| Formula | Symmetry | Case | Theory | Remark | Result | expt. |
|---|---|---|---|---|---|---|
| Sc2MoSi5 (scandium molybdenum silicide) | I4mm, No. 107 | - | r2SCAN+rVV10 | - | V/N 15 A^3/atom | - |
| intermetallic ScMn5 | F-43m, No. 216 | - | HSE06 | not the ground state; doubtful | K_0 53 GPa | - |
| pyrite-type titanium dioxide | - | - | HISS | - | V/N 9 A^3/atom | TiO2 (P42/mnm): volume = 10.41 Å³/atom (diffraction) |
| intermetallic Sc2Zn3Al | Cm, No. 8 | - | r2SCAN+SOC | - | DOS within ~0.2 eV of E_F 0.645 states/eV per atom | - |
| NaAlAsH | P63mc | - | evGW@r2SCAN | - | calculated smallest direct gap 4.239 eV | - |
| Mg3ZnO4 (magnesium zinc oxide) | C2/m, No. 12 | - | PBEsol | - | calculated smallest direct gap 3.630 eV | - |
| MgGdCu2 | Fm-3m | - | HSE06 | - | DOS within ~0.2 eV of E_F 0.443 states/eV per atom; spin polarisation near the Fermi level -7.29 %; G_VRH 23.91 GPa; E_Hill 63.85 GPa; elastic modulus C11 99.90 GPa; elastic modulus C12 46.97 GPa | - |
| In3P2N | P3m1, No. 156 | - | PBEsol | - | calculated energy gap 0.0 eV | - |
| B4PAs2Sb | R3m | - | r2SCANh | - | calculated energy gap 1.2 eV | - |
| SnGe4 (tin germanide) | R3m, No. 160 | - | LDA | - | DOS within ~0.2 eV of E_F 0.037 states/eV per atom | - |
| In2GaNAs2 | I-4m2, No. 119 | - | HSE06 | doubtful: it includes the strain energy of another functional's geometry | enthalpy of formation -0.1 eV per atom | - |
| MgCdPd3Si (magnesium cadmium palladium silicide) | R3m, No. 160 | +0.8% [1-100] uniaxial strain | MACE-MPA-0 (machine-learned potential) | - | energy relative to the unstrained structure 0.424 meV per atom; tension-positive uniaxial stress 1.029 GPa | - |
| Cd4HgSe5 (cadmium mercury selenide) | R3m, No. 160 | at 2 GPa | PBEsol | - | lowest optical phonon frequency at Γ (imaginary shown as negative) 17.67 1/cm | - |
| Au2ZnGeTe4 | I-42m, No. 121 | - | MACE-MPA-0 (machine-learned potential) | - | lowest optical phonon frequency at Γ (imaginary shown as negative) 24.95 1/cm | - |
| Cd2SnS2Se | P3m1, No. 156 | - | PBEsol | - | enthalpy of formation -0.5 eV per atom | - |
| RbKAu2SeS | Amm2, No. 38 | - | PET-MAD-S 1.6 (machine-learned potential) | - | enthalpy of formation -0.9 eV per atom | - |